DFT results

formula  space group  system  theory  result  experiment
In$_{4}$SbAs$_{3}$Ge$_{4}$S$_{4}$  R3m  at the lattice parameters of In$_{4}$SbAs$_{3}$Sn$_{4}$S$_{4}$  HSE06  computed band-gap energy 0.0 eV  -
C$_{3}$H$_{9}$ClSi  P2$_{1}$/m  shear strain of +3.6% between the [001] and [010] directions  HSE06+D3  average electron effective mass 0.55 mₑ  -
Ta4Ir5P5  I-4  -  mBJ  computed band-gap energy 1.2 eV  -
N  R-3c  at 2 GPa  evGW0@r2SCAN  computed band-gap energy 13.3 eV  N2 (Pa-3): optical gap = 8.5 eV (film, 6 K, VUV absorption)
ZrNbSn$_{2}$Se$_{8}$  Pm  -  r2SCAN+D3(BJ)  density of states within about 0.4 eV of the Fermi energy 0.244 states/eV per atom  -
TiCuAg$_{3}$Al  Amm2  -  PBEsol  density of states within about 0.2 eV of the Fermi energy 0.362 states/eV per atom  -
Ta$_{4}$Ge$_{3}$P  R-3m  -  PET-MAD-S 1.6 (machine-learned potential)  ΔH$_{f}$ -0.1 eV/atom  -
PbSiC$_{2}$  R3m  at the lattice parameters of GeSiC$_{2}$  HSE06  density of states within about 0.2 eV of the Fermi energy 0.251 states/eV per atom  -
HfTiTe$_{4}$  P-1  -  r2SCAN+D3(BJ)  density of states within about 0.4 eV of the Fermi energy 0.382 states/eV per atom; relative energy vs. P2/m ordering -1.168 meV per atom  -
TiTaMo$_{5}$  Fmm2  -  MACE-MPA-0 (machine-learned potential)  lowest optical-branch frequency at the BZ center (negative for an imaginary mode) 50.63 cm-1  -
CrMnPt$_{6}$  P4/mmm  -  PBEsol  atomic volume 14 Å^3/atom  -
ZrTiCo$_{2}$  Fm-3m  -  PBEsol  density of states within about 0.4 eV of the Fermi energy 1.174 states/eV per atom; near-E$_{F}$ spin polarization 2.84 %; largest local magnetic moment (spin contribution) 0.584 μB  -